Task: estimate the HSEsol result for tetragonal Na₂GeN₂ (space group I4/mmm) (+1.5% biaxial strain parallel to (100)).
Answer: calculated band gap 1.35 eV

Q: What does optB88-vdW give for trigonal ZrSSe (space group P-3m1) (with the lattice vectors of PtSSe)?
A: The calculated band gap is 0.00 eV.
In experiments on ZrSSe (P-3m1), the band gap is 1.46 eV (single crystal, n-type, approximate).

Q: What does rVV10 give for tetragonal GeH₂ (space group P4₃2₁2)?
A: The calculated band gap is 1.20 eV.

Task: estimate the hybrid DFT (HSE06) result for trigonal Nb₂SrPb₃O₉ (space group P-3m1).
Answer: calculated band gap 3.84 eV

Task: estimate the hybrid DFT (HSE06) result for wurtzite GeC.
Answer: calculated band gap 3.26 eV

Q: What does evGW0@r²SCAN give for CuAgGa2S2Se2 (space group P1)?
A: The calculated band gap is 1.30 eV.

Q: What does hybrid DFT (HSE06) give for In2AlSb3 (space group Cm)?
A: The calculated band gap is 0.00 eV.

Task: estimate the GW (G₀W₀@r²SCAN) result for zircon VScO₄.
Answer: calculated band gap 4.59 eV
When it is measured, the optical gap is 3.49 eV (77 K, lowest band of the luminescence excitation spectrum).

Task: estimate the hybrid DFT (HSE06) result for Ti6ZnAl (space group Pm-3).
Answer: calculated band gap 0.00 eV

Q: What does vdW-DF-cx give for delafossite CuScO₂ (space group R-3m) ([0001] axis strained uniaxially by -3.6%)?
A: The calculated band gap is 2.37 eV.
In the lab, unstrained CuScO2 (3-layer polytype, R-3m) shows an optical gap of 3.88 eV (powder, UV-vis absorption spectra).

Q: What does hybrid DFT (HSE06) give for monoclinic Y₂PS (space group C2/m)?
A: The calculated band gap is 0.00 eV.

Q: What does DFT (PBEsol) give for alpha-Ti ([1-100] axis strained uniaxially by -1.6%)?
A: The calculated band gap is 0.00 eV.
Experimentally, unstrained Ti (P63/mmc) has a band gap of 0 eV (a metal, no gap).